Calculated properties

crystal  space group  case  method  remark  result  observed
ScYLi2S4  P2/m, No. 10  -  PBEsol  -  transverse speed of sound in a polycrystal 3.400 km/s; elastic Debye temperature 424.4 K  -
In2Ni4Ti4SbAs  I-4, No. 82  -  DSH  -  calculated smallest direct gap 0.237 eV  -
Pd2ZrO6  P-31m, No. 162  uniaxial [1-100] strain of -0.5%  r2SCAN  -  volume 11.3 Å³/atom  -
Fe4Al3  I4/mmm  +3% uniaxial strain along [001]  HSE06  -  volume 13.5 Å³/atom  -
HgZn6Se3Te4  R3m, No. 160  -  HSE06  -  mean electron mass 0.11 m_e  -
CuNiLaSi  P-6m2, No. 187  same cell size and shape as SrNiCuSi  r2SCAN  -  resistivity from phonons at 300 K (in the basal plane) 41.65 μΩ cm; resistivity from phonons at 300 K (along c) 183.3 μΩ cm; electron-phonon coupling constant λ 0.925; electrons' mean free path at 300 K 3.033 nm  -
SnPb3S2Se2  Cmmm, No. 65  under 4 GPa pressure  HISS+SOC  -  volume 25.4 Å³/atom  -
In2Ba3O6  I4/mmm, No. 139  biaxially strained by -1% in the (110) plane  r2SCAN  -  energy relative to the unstrained cell 2.214 meV/atom; mean in-plane stress, positive in tension -2.074 GPa  -
CsLiMgS2  C2/m  -  HSE06  -  calculated smallest direct gap 4.234 eV  -
SnLa2CaO  P4/mmm, No. 123  -  PBEsol  -  density of states within about 0.2 eV of the Fermi level 0.840 states/eV per atom; shear modulus (Hill average) 36.26 GPa; Young's modulus (Hill average) 93.00 GPa; elastic constant C11 132.2 GPa; elastic constant C12 34.09 GPa; elastic constant C13 51.13 GPa  -
ZrAuCuZn  F-43m  -  PBEsol  -  density of states within about 0.2 eV of the Fermi level 0.354 states/eV per atom; mean Fermi velocity 5.441 10⁵ m/s; shear modulus (Hill average) 25.74 GPa; Young's modulus (Hill average) 72.93 GPa; elastic constant C11 159.9 GPa; elastic constant C12 137.9 GPa  -
PbRbSbCl6  P312, No. 149  -  PET-OMat-S (machine-learned potential)  -  elastic constant C44 4.59 GPa; Poisson's ratio (Hill average) 0.335; longitudinal speed of sound in a polycrystal 2.319 km/s; transverse speed of sound in a polycrystal 1.155 km/s; elastic Debye temperature 115.6 K  -
PbCdSSe  P3m1, No. 156  same cell size and shape as CdHgSSe  r2SCAN  -  calculated band gap 0.69 eV  -
4H-SiC  P63mc  -1% biaxial strain in the (10-10) plane  PET-MAD-S 1.6 (machine-learned potential)  -  volume 10.2 Å³/atom  unstrained SiC (51-layer polytype, R3m): volume = 10.34 Å³/atom (diffraction)
GaSc2Si2  P4/mbm, No. 127  -  HSE06  -  energy of formation -0.71 eV/atom  -
Ti4ZnCoN2  Amm2  -2.4% biaxial strain in the (010) plane  LDA  -  calculated band gap 0.00 eV  -
AlGaSc3N5  R3m, No. 160  uniaxial [0001] strain of -1.5%  HSEsol  -  calculated band gap 3.53 eV  -
AuTa4  I4/m, No. 87  (110) biaxial strain, ε∥ = +2%, ε⊥ = 0  PBEsol  without LO-TO splitting  top optical phonon 171 cm-1  -
solid hydrogen peroxide (HO)  P41212  -  HSE06+D3  without LO-TO splitting  top optical phonon 3424 cm-1  -
TeI3  Cm, No. 8  -  HISS+SOC  -  calculated smallest direct gap 1.733 eV  -
Co4Y2SiGeAs2  Amm2, No. 38  -  optB86b-vdW  -  calculated band gap 0.00 eV  -
GeB  Iba2, No. 45  -  LDA  -  density of states within about 0.2 eV of the Fermi level 0.128 states/eV per atom  -
Rb2LiScF6  Fm-3m  -  N12  -  static permittivity 10.9  -
LaY3O4Br2I2  I4mm  -  HSE06+D3(BJ)  -  bulk modulus 43 GPa  -